Simulation summary

Calculations on Pb$_4$ZnSSe$_4$ (space group R3m) with SCAN+rVV10 yield a m$_e$* of 0.82 m_0.
Calculations on GaAl$_3$As$_3$Sb (space group R3m) with r2SCAN+D3(BJ) yield a V/N of 24 Å³/atom.
With DFT-r2SCAN, we obtain for HgIn$_2$SnI$_4$ (space group C2/m) a directionally averaged hole effective mass (harmonic mean) of 0.355 m_0 and a max. Γ phonon freq. (computed cell) of 106.1 cm-1.
With r2SCAN+D3(BJ), we obtain for HfZrTiO6 (space group P3m1) a directionally averaged hole effective mass (harmonic mean) of 3.351 m_0.
With DFT-HSE06, we obtain for MoP (space group P-6m2) (+2% biaxial strain in the (11-20) plane) (remark: without LO-TO splitting) a highest Γ-point phonon frequency of 407 cm-1. In the lab, unstrained MoP (P-6m2) shows a highest zone-centre phonon of 409 cm⁻¹ (single crystal, Raman at room temperature).
With r2SCAN+SOC, we obtain for HfSnS$_2$ (space group R$\bar{3}$m) an E$_f$ of -1.2 eV per atom.
Calculations on AgCu$_5$ (space group P4/mmm) with WC yield a lowest ω$_{opt}$(Γ) (< 0 if imaginary) of 91.10 cm-1.
With DFT-PBEsol, we obtain for SnGe$_2$N$_4$ (space group Imma) (remark: doubtful) a relative permittivity ε$_r$ (electronic contribution, averaged over directions) of 7.549, a mean phonon thermal conductivity κ$_{ph}$ at a temperature of 300 K of 26.24 W/m-K, an isotropic average of the lattice thermal conductivity tensor at 300 K in the absence of isotopic disorder of 27.40 W/m-K and a polarization-averaged long-wavelength refractive index of 2.748.
Calculations on RaAl2Br6 (space group R3) (on the lattice of RaGa2Br6) with rev-vdW-DF2 yield a calculated direct gap E$_g$,dir of 3.562 eV.
Calculations on Ta5NbSi4 (space group P4/m) with DFT-PBEsol yield a N(E) within ~0.4 eV of E$_F$ of 0.540 states/eV per atom, a G$_{VRH}$ of 124.5 GPa, a Young's modulus (Voigt–Reuss–Hill average) of 314.3 GPa, a max. Γ phonon freq. (computed cell) of 473.8 cm-1, an energy relative to the composition-weighted average of Nb$_3$Si$_2$ and Ta$_3$Si$_2$ in their P4/mbm forms of 7.352 meV per atom and a ν$_H$ of 0.262.
With DFT-r2SCAN, we obtain for Cs$_4$ZnP$_2$ (space group R$\bar{3}$m) (biaxially strained by -0.8% in the (0001) plane) a lowest ω$_{opt}$(Γ) (< 0 if imaginary) of 33.91 cm-1, a relative permittivity ε$_r$ (electronic contribution, averaged over directions) of 4.633 and a polarization-averaged long-wavelength refractive index of 2.152.
Calculations on Ni$_2$AuSn$_2$ (space group P3m1) with HSE12 yield a compression modulus of 135 GPa.
Calculations on Al$_2$TeSe (space group R3m) with r2SCAN+D3(BJ) yield a calculated E$_g$ of 1.4 eV.
With DFT-r2SCAN, we obtain for Mg$_2$Sc$_2$Au$_4$B (space group I4/mmm) an E$_f$ of -0.4 eV per atom.
Calculations on L12 TiNi3 (space group Pm-3m) with RPA@r2SCAN yield an E$_f$ of -0.4 eV per atom. In the lab, TiNi3 (hexagonal, P63/mmc) shows a formation enthalpy of -139.3 kJ/mol, or -0.3609 eV/atom (298 K).
With DFT-PBEsol, we obtain for SrCa$_5$Te$_6$ (space group C2/m) a static dielectric constant of 12.